Computed values

We ran r²SCAN on Mg3TiCo2 in Fd-3m and found that its volume is 16.2 Å³ per atom. When Hf2PtP in #11 is calculated with r²SCAN, the volume is 17.8 Å³ per atom. When BaPtAuIn in R3m is calculated with r²SCAN, the volume is 26.7 Å³ per atom. When Ba3PtO6 in #12 is calculated with r²SCAN, the volume is 16.9 Å³ per atom. When K2Be2Si6O15 in #36 is calculated with r²SCAN, the volume is 13.3 Å³ per atom. As measured, it has a volume of 13.21 Å³/atom (diffraction). When Li4Co3Fe(PO4)4 in Pm is calculated with r2SCAN+U, the volume is 10.2 Å³ per atom. When SrIr4In6 in #121 is calculated with r²SCAN, the volume is 22.1 Å³ per atom. When MgCoSnO4 in Imma is calculated with r2SCAN+U, the volume is 11.7 Å³ per atom.